| compound | symmetry | case | experiment | functional | remark | V/N [Å³/atom] |
|---|---|---|---|---|---|---|
| hexagonal Zn₃Ni₂PtZr₃ | P6̄2m | - | - | DFT-PBEsol | - | 15.8 |
| rhombohedral TiBaO₃ | - | - | volume = 12.85 Å³/atom (diffraction) | PBEsol+U | doubtful | 12.8 |
| rhombohedral Cu₃Pt₄ | R3 | - | - | DFT-HSE06 | - | 13.9 |
| rhombohedral YNaO₂ | R3m | - | YNaO2 (C2/c): volume = 13.62 Å³/atom (diffraction) | DFT-r2SCAN | - | 14.2 |
| Fe3N | P6322 | - | volume = 10.58 Å³/atom (diffraction) | rMS-RPBEl | - | 10.1 |
| AlBAs2 | R3m | -1% uniaxial strain along [1-100] | - | DFT-HSE06 | - | 18.0 |
| monoclinic Ga₂InY₃La₃Ge₃ | C2 | (001)-plane biaxial strain: +3% | - | DFT (LDA) | - | 25.7 |
| tetragonal Cu₂VZrGe₄ | P4mm | - | - | DFT-r2SCAN | - | 15.2 |